Calculated properties

sellaite (magnesium fluoride), H on the F site (H_F), sublattice concentration 1/16
functional: DFT (PBEsol)
unit-cell edge length a: 4.634 Å
lattice parameter c: 3.060 Å
⟨dNN⟩ (dopant site, 3-fold coordination): 1.973 Å
relative change in volume per atom: -0.285 %

Ni2GeSi, (100) film, about 9 Å thick, with Pt for the outermost Ge
functional: DFT-LDA
D(E) averaged from about 0.2 eV below to about 0.2 eV above EF: 0.479 states/eV per atom

Pb2Sn2S3Se [P1, #1], neutral vacancy on the Pb sublattice (V_Pb) (next to 5 S and 1 Se), 32-atom supercell, referenced to the pure elements
functional: DFT (PBE)
remark: doubtful: it includes the strain energy of another functional's geometry
energy of formation: 1.03 eV

V3MoO8 [Immm, #71]
functional: DFT-LDA
remark: doubtful
cell volume per atom: 9.7 A^3/atom

hieratite (potassium hexafluorosilicate), (110) surface, thickness t = 8.6 Å
functional: DFT (PBEsol)
E_surf: 0.19 J/m²

(100) Ru2CSi surface [P21, #4], thickness t = 8.8 Å
functional: DFT (PBE)
work function Φ: 4.19 eV

WC-type NbN [P-6m2], (11-20) surface, 7.3 Å film
functional: DFT (PBEsol)
work function Φ: 4.14 eV
lab value: NbN (phase not stated): work function = 3.92 eV

In2GaAlAs4 [R3m, #160], neutral vacancy on the In sublattice (V_In) (site 2 of 2), calculated in a cell of 32 atoms
functional: DFT (PBE)
theoretical occupied-unoccupied gap: 0.000 eV

3R-Nb2CS2
functional: DFT (PBE)
D(E) averaged from about 0.4 eV below to about 0.4 eV above EF: 0.289 states/eV per atom

Co3Ir [Pm-3m, #221]
functional: r2SCAN meta-GGA
remark: doubtful: it includes the strain energy of another functional's geometry
ΔE_mix vs. Fm-3m Ir and Fm-3m Co: 60.51 meV atom⁻¹

PtPdTe2Se2 [Pm, #6], ultrathin sheet, 1 ML
functional: vdW-DF-cx
remark: doubtful
electron affinity (EA): 5.13 eV

B2 HfCo
functional: DFT (PBEsol)
cell volume per atom: 15.1 A^3/atom
lab value: volume = 15.84 Å³/atom (diffraction)